Simulation summary

| Formula | Symmetry | Theory | Remark | Result | lab value |
|---|---|---|---|---|---|
| Bi5TiSi5BO21 | P1 | B3LYP | - | calculated least direct gap 4.30 eV; density 5.98 g/cm³ | - |
| KZn4P3 | R-3m | HSE06 | - | calculated least direct gap 1.42 eV | - |
| ordered K0.5Na0.5SbF5 | P1 | HSE06 | - | calculated least direct gap 4.28 eV; calculated band gap with spin-orbit coupling 4.19 eV | - |
| Rb3Ac2AuS4 | P2/m | HSE06 | - | calculated least direct gap 0.65 eV; calculated band gap with spin-orbit coupling 0.67 eV | - |
| BaNbF6 | R-3 | HSE06 | - | calculated least direct gap 2.32 eV | - |
| ordered CaTe0.5Se0.5 | Pmmn | HSE06 | - | calculated least direct gap 2.34 eV; calculated band gap with spin-orbit coupling 2.14 eV | - |
| chalcopyrite cadmium silicon diarsenide | - | HSEsol | - | calculated least direct gap 1.54 eV; density 5.17 g/cm³; energy above competing phases -54 meV/atom | band gap = 1.55 eV (chalcopyrite), density = 5.12 g/cm³ (chalcopyrite, X-ray density, X-ray diffraction) |
| Sc2(CN2)3 (scandium carbodiimide) | Pm | HSE06 | - | calculated least direct gap 2.01 eV | - |
| NaTaO2 | P63/mmc | HSE06 | - | calculated least direct gap 2.38 eV | - |
| Ge3Te2O12 | P21/c | HSE06 | - | calculated least direct gap 4.09 eV; calculated band gap with spin-orbit coupling 4.06 eV; density 4.78 g/cm³; energy above competing phases 23 meV/atom | - |
| ordered CdSn0.5Ge0.5As2 | I-4 | HSE06 | - | calculated least direct gap 0.41 eV | - |
| NaBiTiO4 | P21/c | r²SCANh | - | calculated least direct gap 4.16 eV; density 6.16 g/cm³; energy above competing phases 17 meV/atom | - |
| Sn2GeS3 | Pnma | HSE06 | - | calculated least direct gap 1.40 eV; calculated band gap with spin-orbit coupling 1.21 eV | - |
| ordered Sc0.8In0.2N | R-3m | HSE06 | - | calculated least direct gap 2.53 eV; calculated band gap with spin-orbit coupling 1.47 eV | - |
| NaLi2Sr8Cu2Si4Cl5 | P2/m | HSE06 | - | calculated least direct gap 0.32 eV | - |
| ordered GeAs0.5P0.5 | P63mc | HSE06 | - | calculated least direct gap 1.79 eV; calculated band gap with spin-orbit coupling 1.09 eV; density 4.11 g/cm³; energy above competing phases 26 meV/atom | - |
| beta-aluminium titanate | - | HSE06 | - | calculated least direct gap 5.02 eV | - |
| Ba5Ru2O9Cl2 | P63/mmc | HSE06 | - | calculated least direct gap 2.82 eV | - |
| Cu2BeSiSeS3 | Pc | HSE06 | - | calculated least direct gap 3.32 eV; density 4.00 g/cm³; energy above competing phases 6 meV/atom | - |
| PbZn11S12 | C2 | HSE06 | - | calculated least direct gap 2.89 eV | - |
| NaLa(O2)2 | P-1 | HSE06 | - | calculated least direct gap 5.35 eV | - |
| Mg3Al2Ge3P8 | P-4 | HSE06 | - | calculated least direct gap 2.07 eV; calculated band gap with spin-orbit coupling 2.04 eV | - |
| CaPoO3 | R-3 | HSE06 | - | calculated least direct gap 3.85 eV | - |
| ordered Mg0.5Zn0.5BeTe2 | I-4 | HSE06 | - | calculated least direct gap 2.86 eV | - |
| orthorhombic TmAlO3 | - | HSE06 | 4f levels left out | calculated least direct gap 7.92 eV | - |
| Ti2TaO2N3 | Cmcm | HSE06 | - | calculated least direct gap 2.28 eV; calculated band gap with spin-orbit coupling 2.23 eV; density 6.21 g/cm³; energy above competing phases -6 meV/atom | - |
| NaMgAlB26C6N20 | P3 | HSE06 | - | calculated least direct gap 0.78 eV | - |
| LaPrF6 | P321 | HSE06 | 4f levels left out | calculated least direct gap 9.93 eV | - |
| CsRb2Bi2Nb3O12 | R-3m | r²SCAN | - | calculated least direct gap 3.48 eV | - |
| KAcSiO4 | Pnma | HSE06 | - | calculated least direct gap 6.39 eV | - |
| GeSbTe2I | P321 | HSE06 | - | calculated least direct gap 1.09 eV | - |
| GeSe | Pnnm | HSE06 | - | calculated least direct gap 0.31 eV | GeSe (Pnma): smallest direct gap = 1.15 eV (single crystal, room-temperature absorption) |